At the rigid-ion Morse (force field) level, SnGeO4 (P21/c) (-0.8% biaxial strain in the (001) plane) (remark: without LO-TO splitting) shows a highest-frequency Γ mode without LO–TO splitting of 874 1/cm.
At the PET-MAD-S 1.6 (machine-learned potential) level, Hf₂VNbN₄ (P6̄m2) shows an atomic volume of 11 Å³ per atom.
At the GGA-PBE level, MnZn4S5 (P3m1) (P3m1 order with 20% unlike pairs) shows a maximum local spin moment of 4.198 μ_B.
At the GGA-PBEsol level, RuNi (P4/mmm) (+1.5% uniaxial strain along [100]) (remark: without LO-TO splitting) shows a highest-frequency Γ mode without LO–TO splitting of 243 1/cm.
According to GGA-PBE, ordered Mg₀.₅Zn₀.₅O (Pmn2₁) (+1.6% biaxial strain in the (001) plane) has an energy difference ΔE with respect to the unstrained lattice of 3.704 meV per atom and a mean biaxial stress (tension positive) of 3.033 GPa.
At the GGA-PBE level, CsTlPb₂F₆ (R3) shows a length of lattice vector a of 6.897 Å, a cell length c of 16.41 Å, a D_calc of 6.380 g/cm^3 and an average distance from each atom to its closest neighbor of 2.508 Å.
According to PBE+D3, rocksalt AgI has a ν (Hill average) of 0.356, a speed of sound (longitudinal, polycrystalline) of 2.819 km s⁻¹, a shear sound speed (polycrystalline) of 1.333 km s⁻¹ and a θ_D from elastic constants of 146.0 K. Experimentally, AgI (phase not stated) has a longitudinal speed of sound of 2.29 km/s (298 K), a transverse speed of sound of 0.88 km/s (298 K) and a Debye temperature of 134 K. Experimentally, AgI (β, P63mc) has a Poisson's ratio of 0.4.
At the GGA-PBEsol level, an isolated sheet of AlVSe₄ shows a work function Φ of 5.5 eV.
According to GGA-PBEsol, GaAl3As4 (Amm2) (+3% uniaxial strain along [100]) (remark: doubtful) has a polarization-averaged long-wavelength refractive index of 3.276. Experiment gives Al0.75Ga0.25As (alloy, F-43m) a refractive index of 3.08 (film, at 1310 nm, m-line grating coupling).
At the GFN1-xTB (tight binding) level, Ga2AlBP4 (Pm) (-4.5% biaxial strain in the (001) plane, other dimensions held) shows an energy difference ΔE with respect to the unstrained lattice of 54.57 meV per atom and a mean biaxial stress (tension positive) of -11.02 GPa.
At the GGA-PBEsol level, 3C-SiC (F-43m) shows a static k value of 10. When it is measured, the static permittivity is 9.7 (3C, 298 K).
According to GGA-PBEsol, NbW₂Mo (Pm) has a mean density of states in a window of roughly ±0.2 eV centred on E_F of 0.425 states/eV per atom and a Fermi velocity averaged over the Fermi surface of 7.523 10⁵ m/s.
According to GGA-PBEsol, ordered Mg₀.₂Zn₀.₈S (R3m) (-3% biaxial strain in the (0001) plane) has an out-of-plane strain ε_⊥ for the (0001) orientation of 2.041 %.
According to PBE+D3(BJ), Hf3ZrS7Se (Cm) has a d_min(Zr–first shell) of 2.542 Å and a maximum first-shell bond length around zirconium of 2.680 Å.
According to GGA-PBE, PtAgCu3 (R3m) (+2.4% biaxial strain in the (11-20) plane) has a mean density of states in a window of roughly ±0.2 eV centred on E_F of 0.341 states/eV per atom, an energy difference ΔE with respect to the unstrained lattice of 11.82 meV per atom and a mean biaxial stress (tension positive) of 5.630 GPa.
At the PET-OMAD-S (machine-learned potential) level, α-cristobalite SiO2 (P41212) (+2% uniaxial strain along [110]) shows an atomic volume of 15 Å³ per atom. Measurements on unstrained SiO2 (P41212) find a volume of 14.35 Å³/atom (diffraction).